MoSe2, sheet, on the lattice of MoS2
functional: r2SCAN+rVV10+SOC
remark: without LO-TO splitting
highest phonon wavenumber at q = 0 (without LO–TO splitting): 365 cm⁻¹

tetragonal GeSc₂Se₂Te₂ (I4̄m2, No. 119)
functional: SevenNet-l3i5 (machine-learned potential)
remark: without LO-TO splitting
highest phonon wavenumber at q = 0 (without LO–TO splitting): 229 cm⁻¹

rhombohedral CuAlS₂ (copper aluminium disulphide) (R3̄m, No. 166)
functional: PBEsol
remark: without LO-TO splitting
highest phonon wavenumber at q = 0 (without LO–TO splitting): 482 cm⁻¹
expt.: CuAlS2 (I-42d): highest zone-centre phonon = 446 cm⁻¹ (single crystal, 300 K, Raman scattering)

orthorhombic ordered InP₀.₂₅As₀.₇₅ (Pmm2, No. 25), biaxial ε_∥ = +1.2%, (001) plane
functional: PET-OMat-S (machine-learned potential)
remark: without LO-TO splitting
highest phonon wavenumber at q = 0 (without LO–TO splitting): 284 cm⁻¹

trigonal LiHgB₂C₂ (P3̄m1, No. 164)
functional: PET-OMat-S (machine-learned potential)
remark: without LO-TO splitting
highest phonon wavenumber at q = 0 (without LO–TO splitting): 780 cm⁻¹

L10 iron palladium, pressure: 7.5 GPa
functional: MEAM (force field)
remark: without LO-TO splitting
highest phonon wavenumber at q = 0 (without LO–TO splitting): 186 cm⁻¹

WSeTe, sheet, +2.4% biaxial strain in its plane
functional: r2SCAN
remark: without LO-TO splitting
highest phonon wavenumber at q = 0 (without LO–TO splitting): 274 cm⁻¹

L12 PdAu₃
functional: MACE-MPA-0 (machine-learned potential)
remark: without LO-TO splitting
highest phonon wavenumber at q = 0 (without LO–TO splitting): 152 cm⁻¹

tetragonal SrFeNO₂ (P4/mmm, No. 123)
functional: PET-OMat-S (machine-learned potential)
remark: without LO-TO splitting
highest phonon wavenumber at q = 0 (without LO–TO splitting): 526 cm⁻¹

rhombohedral hafnium tin selenide HfSn₃Se₈ (R3̄m, No. 166)
functional: MACE-MPA-0 (machine-learned potential)
remark: without LO-TO splitting
highest phonon wavenumber at q = 0 (without LO–TO splitting): 190 cm⁻¹

cubic intermetallic ZrPb (Pm3̄m, No. 221)
functional: PBEsol
remark: without LO-TO splitting
highest phonon wavenumber at q = 0 (without LO–TO splitting): 148 cm⁻¹

monoclinic ordered Ta₀.₂₅Nb₀.₇₅P (C2, No. 5), biaxial ε_∥ = -3%, (001) plane
functional: PET-OMat-S (machine-learned potential)
remark: without LO-TO splitting
highest phonon wavenumber at q = 0 (without LO–TO splitting): 443 cm⁻¹